{"compound": "orthorhombic Al2As3In2N", "space_group": "No. 25", "system": "+2% strain applied along the [001] axis", "method": "r²SCAN", "DOS near E_F (about ±0.2 eV) [states/eV per atom]": 0.022, "energy difference ΔE with respect to the unstrained lattice [meV per atom]": 1.607, "uniaxial stress σ (positive in tension) [GPa]": 1.284}
{"compound": "orthorhombic Co2TaY2", "space_group": "No. 71", "system": "-3% biaxial strain parallel to (001)", "method": "PBEsol", "DOS near E_F (about ±0.2 eV) [states/eV per atom]": 0.932, "energy difference ΔE with respect to the unstrained lattice [meV per atom]": 26.89, "mean in-plane stress (negative in compression) [GPa]": -7.959}
{"compound": "TaS2", "space_group": "R-3m", "system": "-2% uniaxial strain along [11-20]", "method": "LDA", "DOS near E_F (about ±0.2 eV) [states/eV per atom]": 0.459, "average Fermi velocity [10⁵ m/s]": 5.611, "energy difference ΔE with respect to the unstrained lattice [meV per atom]": 4.361, "uniaxial stress σ (positive in tension) [GPa]": -3.679}
{"compound": "rhombohedral Cr2Se3", "space_group": "R-3", "system": "-2% biaxial strain in the (0001) plane", "method": "optB86b-vdW", "DOS near E_F (about ±0.2 eV) [states/eV per atom]": 0.240, "electron spin polarization in an energy window around E_F [%]": 65.62, "largest on-site spin moment [μ_B]": 2.981, "measured": "unstrained Cr2Se3 (R-3): ordered moment = 2.6 μB (for Cr, 6.5 K, quoted from the magnetic structure study of Adachi et al.)"}
{"compound": "Ga2Mg5Bi", "space_group": "I4/mmm", "system": "+1.6% biaxial strain in the (001) plane, other dimensions held", "method": "HSE06", "DOS near E_F (about ±0.2 eV) [states/eV per atom]": 0.403}
{"compound": "B20 manganese silicide", "space_group": "No. 198", "method": "r²SCAN", "DOS near E_F (about ±0.2 eV) [states/eV per atom]": 0.393, "electron spin polarization in an energy window around E_F [%]": -1.62, "largest on-site spin moment [μ_B]": 2.177, "measured": "ordered moment = 0.4 μB (B20, for Mn, approximate, low-temperature helical phase)"}
{"compound": "B2 PdAl", "space_group": "Pm-3m", "method": "PBEsol", "DOS near E_F (about ±0.2 eV) [states/eV per atom]": 0.317, "average Fermi velocity [10⁵ m/s]": 10.43}
{"compound": "face-centered tetragonal indium metal", "system": "+3% strain applied along the [001] axis", "method": "TM", "DOS near E_F (about ±0.2 eV) [states/eV per atom]": 0.414, "average Fermi velocity [10⁵ m/s]": 16.17}
{"compound": "monoclinic O2Sc6SnZr", "space_group": "No. 8", "method": "WC", "DOS near E_F (about ±0.2 eV) [states/eV per atom]": 1.038}
{"compound": "Co5GaAs", "space_group": "P4/mmm", "method": "rVV10", "DOS near E_F (about ±0.2 eV) [states/eV per atom]": 1.237, "electron spin polarization in an energy window around E_F [%]": -71.03, "largest on-site spin moment [μ_B]": 1.586}
{"compound": "rhombohedral C3CrNb3", "space_group": "No. 160", "system": "-0.75% biaxial strain parallel to (0001)", "method": "PBEsol", "DOS near E_F (about ±0.2 eV) [states/eV per atom]": 0.286, "energy difference ΔE with respect to the unstrained lattice [meV per atom]": 2.441, "mean in-plane stress (negative in compression) [GPa]": -4.527}
{"compound": "MgSnBi2", "space_group": "P4/mmm", "system": "on the lattice of CdSnBi2", "method": "r²SCAN", "remark": "doubtful", "DOS near E_F (about ±0.2 eV) [states/eV per atom]": 0.497, "average Fermi velocity [10⁵ m/s]": 7.844}